At the PET-OMat-S (machine-learned potential) level, CaPtIn6 (#123) shows a volume of 26.3 Å3/atom.

According to MACE-MPA-0 (machine-learned potential), RhPt3 (#123) has a volume of 15.3 Å3/atom.

At the MEAM (force field) level, CoNi4 (#12) shows a volume of 10.9 Å3/atom.

According to PBEsol, PdNi2P (#63) has a volume of 11.7 Å3/atom.

According to r2SCAN, CsCaHClF (#47) has a volume of 24.1 Å3/atom.

According to PBEsol, TiTa2Nb3Ge3 (#146) has a volume of 17.6 Å3/atom.

At the MACE-MPA-0 (machine-learned potential) level, Nb8Fe (#69) shows a volume of 17.5 Å3/atom.

According to PET-OMAD-S (machine-learned potential), Ca4Sn2N (#141) has a volume of 23.8 Å3/atom.

According to SevenNet-0 (machine-learned potential), Sr2PdZn (#160) has a volume of 35.0 Å3/atom.

According to SevenNet-0 (machine-learned potential), NbV5MoMn (#38) has a volume of 13.9 Å3/atom.

At the PET-MAD-S 1.6 (machine-learned potential) level, BaRuIrAs2 (#119) shows a volume of 21.5 Å3/atom.

According to PBEsol, SbTaO4 (#36) has a volume of 13.7 Å3/atom. In experiments on SbTaO4 (Pnna), the volume is 13.37 Å³/atom (diffraction).

According to PBEsol, Ga4AsPSb2 (P-1) has a volume of 20.3 Å3/atom.

At the LDA level, β-NaS shows a volume of 20.5 Å3/atom. When NaS (R-3m) is measured, the volume is 26.23 Å³/atom (diffraction).

According to r2SCAN, Lu4Pd3PtSi4 (C2) has a volume of 19.2 Å3/atom.

At the PBEsol level, Ni3AlTe4 (#121) shows a volume of 23.9 Å3/atom.

According to HSE06, delafossite CuScO2 (R-3m) has a volume of 12.8 Å3/atom. In the lab, CuScO2 (R-3m) shows a volume of 12.75 Å³/atom (diffraction).

At the r2SCAN+D3(BJ)-ATM level, zinc-blende MgSe shows a volume of 26.0 Å3/atom.

According to PBEsol, Fe3Pt2Ni5 (P2/m) has a volume of 11.7 Å3/atom.

According to PET-MAD-S 1.6 (machine-learned potential), Ti2SnN (#160) has a volume of 14.4 Å3/atom.

At the r2SCAN level, BaSr3O3 (#160) shows a volume of 27.8 Å3/atom.

According to PET-OMAD-S (machine-learned potential), Ba2AgAuPb12 (#139) has a volume of 32.5 Å3/atom.

At the LDA level, BiRhBr6 (C2) shows a volume of 28.6 Å3/atom.

At the r2SCAN level, Zr8Zn3CdO2 (P1) shows a volume of 18.0 Å3/atom.

At the r2SCAN level, MgAgInS3 (Cm) shows a volume of 23.9 Å3/atom.

At the PBEsol level, Rb4IrO4 (#12) shows a volume of 21.1 Å3/atom.

According to r2SCAN+SOC, Sc2Ir3Zn (#164) has a volume of 15.5 Å3/atom.

At the HSE06 level, ordered BaSe0.8Te0.2 (#71) shows a volume of 37.9 Å3/atom.

At the r2SCAN level, Cu2CoGeO5 (#12) shows a volume of 11.7 Å3/atom.

According to MACE-MPA-0 (machine-learned potential), Co2PdAu6 (C2/m) has a volume of 16.4 Å3/atom.

According to r2SCAN+rVV10, ScGeTe3 (#11) has a volume of 29.6 Å3/atom.

According to r2SCAN+D3(BJ)-ATM, InAlS3 (#36) has a volume of 22.3 Å3/atom.